At the r²SCAN0 level, ordered Ba0.75Sr0.25O (R3m) shows a formation energy of -2.77 eV per atom.
At the r²SCAN+rVV10 level, Y3GaO (Cmcm) shows a formation energy of -1.62 eV per atom.
According to r²SCAN+rVV10, Cu2SnTe2S (Imm2) has a formation energy of -0.22 eV per atom.
At the HSE06 level, NaCu3O2 (Ibam) shows a formation energy of -0.74 eV per atom.
At the r²SCAN level, MgIr2B2 (Fddd) shows a formation energy of -0.49 eV per atom.
According to r²SCAN, Ti2AlGe3 (Amm2) has a formation energy of -0.47 eV per atom.
At the r²SCANh level, ordered Sn0.875Si0.125O2 (R-3) shows a formation energy of -1.82 eV per atom.
At the r²SCAN level, HfZrN (P3m1) shows a formation energy of -1.36 eV per atom.
At the r²SCAN level, Li3Rh2Ga (P-3m1) shows a formation energy of -0.34 eV per atom.
At the r²SCAN level, In2O(PO4) (P-1) shows a formation energy of -2.10 eV per atom.
At the r²SCAN+rVV10 level, AlSiTe3 (P-31m) shows a formation energy of -0.32 eV per atom.
According to r²SCAN, GaBF4 (I-42m) has a formation energy of -2.61 eV per atom.
At the r²SCAN level, cubic perovskite BaMoO3 shows a formation energy of -2.64 eV per atom. When it is measured, the formation enthalpy is -1227 kJ/mol, or -2.543 eV per atom (give or take 0.031, at 298 K, by bomb calorimetry and emf).
At the r²SCAN+rVV10 level, Ba5Nb4O15 (P-3m1) shows a formation energy of -3.28 eV per atom.
At the revTPSS level, TiN shows a formation energy of -1.84 eV per atom. As measured, it has a formation enthalpy of -337.9 kJ/mol (fcc metal lattice, 298 K).
At the r²SCAN level, BaSrMo2O6 (Fm-3m) shows a formation energy of -2.63 eV per atom.
At the r²SCAN level, Cu2B2Se3S (C2) shows a formation energy of -0.25 eV per atom.
At the r²SCAN level, Ni27AlSi26 (Pm-3m) shows a formation energy of -0.26 eV per atom.
At the r²SCAN+rVV10 level, Ca3Cu2Ge3O12 (Ia-3d) shows a formation energy of -2.11 eV per atom.
At the HSEsol level, ordered Zr0.875Ti0.125O2 (P1) shows a formation energy of -3.61 eV per atom.
At the r²SCAN level, Ba2Mg6Ge3 (P-62m) shows a formation energy of -0.40 eV per atom.
At the r²SCAN level, HfZr2Bi3 (Cmcm) shows a formation energy of -0.41 eV per atom.
At the r²SCAN level, PdZnIn (Pnma) shows a formation energy of -0.43 eV per atom.
According to r²SCAN+rVV10, MgHf3N4 (Pm-3m) has a formation energy of -1.90 eV per atom.